DFT results

At the DFT-r2SCAN level, Nb3Al2 [P4/mbm] (at 10 GPa) shows an a-axis lattice constant of 6.876 Å, a cell parameter along the c axis of 3.422 Å, a crystallographic density Dx of 6.830 g/cc and a mean distance to the closest neighbouring atom of 2.555 Å. According to DFT-r2SCAN, Cd₂P₂Ra [P3̄m1, trigonal] has an a-axis lattice constant of 4.456 Å, a cell parameter along the c axis of 7.800 Å, a crystallographic density Dx of 6.350 g/cc and a mean distance to the closest neighbouring atom of 2.816 Å. At the DFT-r2SCAN level, NiOS₂Sr [Cmcm, orthorhombic] shows an a-axis lattice constant of 5.144 Å, a b-axis lattice constant of 11.74 Å, a cell parameter along the c axis of 5.673 Å, a crystallographic density Dx of 4.389 g/cc and a mean distance to the closest neighbouring atom of 2.221 Å. At the DFT-HSE06 level, NaHg2GaS4 [I-42m] shows an a-axis lattice constant of 6.081 Å, a cell parameter along the c axis of 10.64 Å, a crystallographic density Dx of 5.250 g/cc, a mean distance to the closest neighbouring atom of 2.409 Å, a smallest first-neighbour distance of sodium of 2.721 Å and a longest Na–neighbour distance in the first coordination sphere of 2.721 Å. According to DFT-r2SCAN, IrPd₃Y₂ [R3̄m, rhombohedral] (at a pressure of 8 GPa) has an a-axis lattice constant of 5.249 Å, a cell parameter along the c axis of 13.21 Å, a crystallographic density Dx of 10.89 g/cc, a mean distance to the closest neighbouring atom of 2.784 Å, a smallest first-neighbour distance of iridium of 2.673 Å and a longest Ir–neighbour distance in the first coordination sphere of 2.673 Å. At the DFT-HSE06 level, Bi2O2S [Pnnm] (at 4.5 GPa) shows an a-axis lattice constant of 3.776 Å, a b-axis lattice constant of 11.74 Å, a cell parameter along the c axis of 3.775 Å, a crystallographic density Dx of 9.562 g/cc, a mean distance to the closest neighbouring atom of 2.449 Å and a smallest first-neighbour distance of sulfur of 3.144 Å. As measured, Bi2O2S (Pnnm) has a = 3.874 Å (X-ray diffraction, on the paper's own axes). At the r²SCAN+D3(BJ) level, Al₄Ga₄Se₇Te [P3m1, trigonal] shows an a-axis lattice constant of 3.788 Å, a cell parameter along the c axis of 32.65 Å, a crystallographic density Dx of 4.368 g/cc, a mean distance to the closest neighbouring atom of 2.463 Å, a smallest first-neighbour distance of gallium of 2.419 Å and a longest Ga–neighbour distance in the first coordination sphere of 2.587 Å. At the DFT-r2SCAN level, BaCuMg [P4/nmm, tetragonal] (biaxial ε∥ = -2%, (001) plane) shows an a-axis lattice constant of 4.267 Å, a cell parameter along the c axis of 9.858 Å, a crystallographic density Dx of 4.167 g/cc, a mean distance to the closest neighbouring atom of 2.926 Å, a smallest first-neighbour distance of magnesium of 2.713 Å and a longest Mg–neighbour distance in the first coordination sphere of 3.017 Å. According to r²SCAN+rVV10, MoS₄Se₂Sn₂ [P3̄m1, trigonal] has an a-axis lattice constant of 3.600 Å, a cell parameter along the c axis of 17.88 Å, a crystallographic density Dx of 5.125 g/cc and a mean distance to the closest neighbouring atom of 2.555 Å. According to DFT-PBEsol, Fe5Co2Ni [Cmm2] (-1% uniaxial strain along [100]) has an a-axis lattice constant of 2.782 Å, a b-axis lattice constant of 3.944 Å, a cell parameter along the c axis of 15.82 Å, a crystallographic density Dx of 8.723 g/cc, a mean distance to the closest neighbouring atom of 2.409 Å and a smallest first-neighbour distance of iron of 2.405 Å. At the DFT-r2SCAN level, AuSr₄Zn₃ [Pmm2, orthorhombic] shows an a-axis lattice constant of 4.574 Å, a b-axis lattice constant of 4.579 Å, a cell parameter along the c axis of 11.78 Å, a crystallographic density Dx of 5.006 g/cc, a mean distance to the closest neighbouring atom of 2.973 Å and a smallest first-neighbour distance of gold of 2.688 Å. According to DFT-HSE06, CsHgN₃O₆ [R3, rhombohedral] has an a-axis lattice constant of 7.925 Å, a cell parameter along the c axis of 9.641 Å, a crystallographic density Dx of 4.480 g/cc, a mean distance to the closest neighbouring atom of 1.535 Å, a smallest first-neighbour distance of cesium of 3.239 Å and a longest Cs–neighbour distance in the first coordination sphere of 3.381 Å. In experiments on it, a = 7.83 Å (powder X-ray diffraction).